Calculated properties

Crystal, Space group, Case, Functional, Remark, Result, measured
Hg2ZnS3, I-4m2, -, PBE, -, lowest zone-center optical phonon frequency (negative if imaginary) -65.03 cm-1, -
WMo7, P2/m, -, PBE, doubtful: it includes the strain energy of another functional's geometry, ΔE_f 0.03 eV atom⁻¹, -
Ta3CN2, Amm2, "+2.4% [100] uniaxial strain, lateral dimensions fixed", PBE, "doubtful: the average over energy may be far from the value at the Fermi level itself, and can even change the other way", density of electronic states g(E) within roughly 0.2 eV on either side of the Fermi level 0.228 states/eV per atom, -
InI, -, "two-dimensional structure, +0.5% in-plane uniaxial strain perpendicular to the shortest lattice vector", GLLB-SC, doubtful, harmonic mean of the directional hole effective masses 0.428 m₀, -
K2Ni3Si5O14, P-1, -, r²SCAN, -, magnetic moment per atom 0.25 μB/atom, -
zincblende SiGe, -, -, GW (G0W0@PBE), -, calculated E_g 1.07 eV, "Si0.5Ge0.5 (alloy, amorphous): optical gap 1.43 eV (film, hydrogenated a-Si,Ge:H, about 50 at.% Ge, magnetron sputtered, Tauc plot)"
CdHgZr2S6, R32, +1.6% biaxial strain in the (0001) plane, LDA, doubtful, harmonic mean of the directional hole effective masses 0.372 m₀, -
full-Heusler Ni2MnSn, -, -, r²SCAN, -, average volume per atom 13.6 Å^3/atom, volume 13.91 Å³/atom (diffraction)
AlMoCo6, P4/mmm, -, PBEsol, -, calculated E_g 0.00 eV, -
LaI3, P63/m, -, PBE, -, average volume per atom 41.5 Å^3/atom, -
B1 PbTe, -, -, HSE06@PBE, -, calculated min. direct gap 1.141 eV, "smallest direct gap 0.32 eV (rocksalt, 300 K, direct)"
δ′-Ti2N, I41/amd, (001) plane strained biaxially by -2%, PBEsol, -, out-of-plane strain ε_⊥ for the (001) orientation 1.151 %, -
ZnSiN2, P3m1, -, r²SCAN+D3(BJ), -, average volume per atom 10.4 Å^3/atom, -
Na6NI3, Fm-3m, -, PBEsol, -, electron effective mass 0.20 m₀, -
InB2N3, P63/mmc, -, rev-vdW-DF2, -, average volume per atom 13.1 Å^3/atom, -
Ti2GaAl, P4/mmm, (001) plane strained biaxially by +2.25%, PBE, without LO-TO splitting, highest-frequency Γ mode without LO–TO splitting 295 cm-1, -